PBEsol gives Al4PAsSb2 (P3m1) an energy of formation of -0.24 eV per atom.
PBE gives SbBN2 (R3m) a density of states within about 0.2 eV of the Fermi level of 0.241 states/eV per atom and a mean Fermi velocity of 4.783 10⁵ m/s.
r2SCAN gives ordered Ta0.5Nb0.5N (P3m1) a density of states within about 0.2 eV of the Fermi level of 0.232 states/eV per atom and a mean Fermi velocity of 3.366 10⁵ m/s.
PET-MAD-S 1.6 (machine-learned potential) predicts that rhombohedral Sb (R-3m) (-1% biaxial strain in the (0001) plane) has a volume of 31.5 Å³ per atom. Experiment gives unstrained Sb (R-3m) a volume of 30.14 Å³/atom (diffraction).
GW (G0W0@PBE) predicts that AlNbO4 (P-4m2) has a calculated band gap of 3.46 eV.
r2SCAN predicts that Na2PO8Cl (P3) (remark: doubtful: it includes the strain energy of another functional's geometry) has an energy of formation of -1.05 eV per atom.
HSE06 predicts that ScGe2SbSe5 (P3m1) (+1.5% uniaxial strain along [1-100]) has a calculated smallest direct gap of 0.986 eV.
PET-OMat-S (machine-learned potential) gives HfWN2 (P-6) a lowest optical phonon at the zone centre (negative if imaginary) of 137.5 cm⁻¹.
HSE06 predicts that MgZnTe2 (P3m1) (-1% biaxial strain in the (0001) plane) has a calculated band gap of 2.14 eV.
GW (G0W0@PBE) predicts that tetragonal ZrO2 has a calculated smallest direct gap of 5.644 eV. When ZrO2 (tetragonal, P42/nmc) is measured, the smallest direct gap is 5.87 eV (film, nanostructure, 5 nm layers in Al2O3 nanolaminate, Al2O3 absorption subtracted, optical transmission and reflection).
LAK predicts that Sc2InAl3Cd3O12 (Cm) (on the lattice of Sc2InAl3Mg3O12) has a calculated smallest direct gap of 3.149 eV.
PET-OMat-S+D3(BJ) (machine-learned potential) predicts that ordered In0.5Ga0.25Al0.25N (Pc) (+1.6% biaxial strain in the (001) plane) has a volume of 13.4 Å³ per atom.
PW91 predicts that In2GaSbAs2 (Imm2) (remark: doubtful: it includes the strain energy of another functional's geometry) has an energy of formation of -0.20 eV per atom.
vdW-DF-C09 gives Cr3Pt (P63/mmc) (remark: doubtful: it includes the strain energy of another functional's geometry) an energy of formation of 0.01 eV per atom.
PBE predicts that w-BN (+2.4% biaxial strain in the (0001) plane) has a lattice constant a of 2.614 Å, a lattice constant c of 4.211 Å, a density of 3.307 g/cm³, a mean distance to the nearest neighbour of 1.578 Å, a shortest distance from N to its first shell of neighbours of 1.578 Å and a longest distance from N to its first shell of neighbours of 1.599 Å. In the lab, unstrained BN (w-BN, wurtzite-like, P63mc) shows a density of 3.49 g/cm³. In the lab, unstrained BN (wurtzite, P63mc) shows a = 2.55 Å (300 K).
PBE gives monoclinic WO3 (P21/c) (+4.5% biaxial strain in the (001) plane) a calculated band gap of 1.61 eV. As measured, WO3 (P21/c) has a band gap of 2.8 eV (n-type).